Computed values

Sc3InN2 (P63/mmc) was studied in DFT (r2SCAN), where its volume equals 15 Å^3/atom.
Within DFT (r2SCAN), Cs3 Mo2 N5 (I4$_{1}$) is found to have a volume of 23 Å^3/atom.
Be2 Mg1 Te3 (Imm2) was studied in r2SCAN+rVV10, where its volume equals 26 Å^3/atom.
wurtzite InN (P63mc) was studied in DFT (r2SCAN), where its volume equals 16 Å^3/atom. When it is measured, the volume is 15.39 Å³/atom (diffraction).
Within r2SCAN+D4, lanthanum tritelluride (Cmcm) is found to have a volume of 33 Å^3/atom.
spinel magnesium orthosilicate was studied in r2SCAN+U, where its volume equals 9 Å^3/atom. In the lab, it shows a volume of 9.36 Å³/atom (diffraction).
Ca3 La1 Ni2 (C2/m) was studied in DFT (r2SCAN), where its volume equals 29 Å^3/atom.
In1 Mg2 O6 Ta1 (R3) was studied in DFT (r2SCAN), where its volume equals 11 Å^3/atom.